DFT results

| Formula | Space group | Case | Method | Remark | Result | expt. |
|---|---|---|---|---|---|---|
| Zr2Nb2SnGe | Cmcm | - | PET-OMat-S (machine-learned potential) | - | θ_D from elastic constants 317.9 K | - |
| In5PSb4 | Imm2 | - | PET-MAD-S 1.6 (machine-learned potential) | - | θ_D from elastic constants 206.1 K | - |
| Mg2CdZnO4 | P-4m2 | +1% biaxial strain in the (001) plane | r²SCAN | - | strain energy 0.460 meV/atom; average in-plane normal stress (+ tensile, − compressive) 0.761 GPa | - |
| CdMnTe2 | Pmm2 | - | PBEsol | not the ground state | magnetic moment per atom 1.25 Bohr magnetons per atom | - |
| ZrNbSe4 | I-4m2 | -1% uniaxial strain along [001] | PBEsol | - | 300 K lattice-scattering resistivity in the basal plane 116.9 μΩ cm; c-axis electron-phonon resistivity at 300 K 195.4 μΩ cm; electron-phonon coupling constant λ 0.907; electron MFP at 300 K 2.067 nm | - |
| CeZrPd2Sb2 | P-3m1 | - | MACE-MPA-0 (machine-learned potential) | not the ground state | Hill shear modulus 38.41 GPa; Hill Young's modulus E_H 101.2 GPa; elastic constant C11 179.7 GPa; elastic constant C12 76.77 GPa; elastic constant C13 67.95 GPa; elastic constant C33 94.72 GPa | - |
| L21 FeCo2Ga | - | +2.4% biaxial strain in the (001) plane, other dimensions held | rSCAN | - | calculated energy gap 0.00 eV | unstrained FeCo2Ga (Fm-3m): band gap = 0 eV (metallic, no gap) |
| LuInOS | Cmme | - | r²SCAN | without LO-TO splitting | ω_max(Γ) 532 cm-1 | - |